Simulation summary

Calculations on Hf₃TiGe₇TcF₃₂ [P1, No. 1] with r²SCAN+rVV10 yield a volume of 14.4 Å³/atom.

Experiment gives LiLa2SbO6 (P21/c) a volume of 12.81 Å³/atom (diffraction). With DFT-HSE06, we obtain for LiLa2SbO6 [P21/c] a volume of 12.9 Å³/atom.

With r²SCAN+rVV10, we obtain for CsZr₄N₅ [P6̄m2, No. 187] a volume of 14.2 Å³/atom.

Calculations on CaHf₂N₃ [C2/m, No. 12] with DFT-r2SCAN yield a volume of 12.3 Å³/atom.

Calculations on Mg2Si2As3P [C2] with r²SCANh yield a volume of 22.6 Å³/atom.

Calculations on Sc₃CO₂ [C2/c, No. 15] with DFT-PBEsol yield a volume of 11.3 Å³/atom.

Calculations on SrLa₃Cr₂Ru₂O₁₂ [P1, No. 1] with DFT-r2SCAN yield a volume of 12.1 Å³/atom.

Calculations on CsSc₃Te₅ [C2/m, No. 12] with r²SCAN+rVV10 yield a volume of 32.8 Å³/atom.

With r²SCAN+rVV10, we obtain for ordered Mg₀.₂Cd₀.₈BeSe₁.₅S₀.₅ [Pc, No. 7] a volume of 21.0 Å³/atom.

Calculations on Ag₂HgSnTe₄ [P4̄2m, No. 111] with DFT-PBEsol yield a volume of 32.9 Å³/atom.

Calculations on CuNi₂Te₂ [Pmm2, No. 25] with r²SCAN+rVV10 yield a volume of 17.4 Å³/atom.

Calculations on CaZn₃Al₂ [P6/mmm, No. 191] with DFT-r2SCAN yield a volume of 17.8 Å³/atom.

Calculations on Ni₇Ti₉O₂₄ [R3, No. 146] with DFT-r2SCAN yield a volume of 10.1 Å³/atom.

Calculations on Ti₄Co₇Si₄ [R3m, No. 160] with DFT-r2SCAN yield a volume of 12.1 Å³/atom.

With DFT-HSE06, we obtain for Cu₂SiSe₃ [Cc, No. 9] a volume of 21.0 Å³/atom.

As measured, ZnCN2 (I-42d) has a volume of 13.16 Å³/atom (293 K, diffraction). With DFT-HSE06, we obtain for ZnCN2 [I-42d] a volume of 13.4 Å³/atom.

Measurements on GeS2 (I-42d) find a volume of 22.88 Å³/atom (diffraction). With r²SCAN+rVV10, we obtain for GeS₂ (germanium(IV) sulfide) [I2₁2₁2₁, No. 24] a volume of 22.5 Å³/atom.

Measurements on BaZnO2 (P3121) find a volume of 17.00 Å³/atom (diffraction). Calculations on BaZnO₂ (barium zincate) [P3₁21, No. 152] with DFT-r2SCAN yield a volume of 16.8 Å³/atom.

Calculations on CuAl₃ [Pmm2, No. 25] (nonmagnetic calculation) with DFT-r2SCAN yield a volume of 14.7 Å³/atom.

Calculations on Rb₃Ca₂F₇ [I4/mmm, No. 139] with r²SCAN+rVV10 yield a volume of 18.4 Å³/atom.

Calculations on Bi2MgO4 [P21/c] with r²SCAN+rVV10 yield a volume of 15.4 Å³/atom.

With DFT-r2SCAN, we obtain for ordered WTe₀.₅Se₁.₅ [P6₃/mmc, No. 194] a volume of 23.2 Å³/atom.

With DFT-HSE06, we obtain for LuAuS₂ [R3̄m, No. 166] a volume of 25.6 Å³/atom.

Calculations on Al₂Si₄O₁₀(O₂) [P1̄, No. 2] with r²SCAN+rVV10 yield a volume of 11.9 Å³/atom.

Calculations on Ni₃CuAl₃Si [R3, No. 146] with DFT-r2SCAN yield a volume of 12.0 Å³/atom.

Calculations on Zr₂NbO₂N₃ [Cmcm, No. 63] with DFT-HSE06 yield a volume of 13.6 Å³/atom.

Calculations on BiGaSn₂O₈ [Immm, No. 71] with DFT-r2SCAN yield a volume of 11.9 Å³/atom.

Calculations on NaBa₃CaB₃N₆ [R3̄m, No. 166] with DFT-HSE06 yield a volume of 16.7 Å³/atom.

Calculations on Ca₃Cu₄MgN₄ [P4̄m2, No. 115] with DFT-r2SCAN yield a volume of 14.3 Å³/atom.

When PbO2 (P42/mnm) is measured, the volume is 13.87 Å³/atom (diffraction). Calculations on PbO₂ (lead(IV) oxide) [P2/m, No. 10] with DFT-r2SCAN yield a volume of 15.9 Å³/atom.

Calculations on pyrite-type SiN₂ with r²SCAN+rVV10 yield a volume of 7.3 Å³/atom.

Calculations on Cu₂₃O₁₂ [P3̄m1, No. 164] with DFT-HSE06 yield a volume of 13.3 Å³/atom.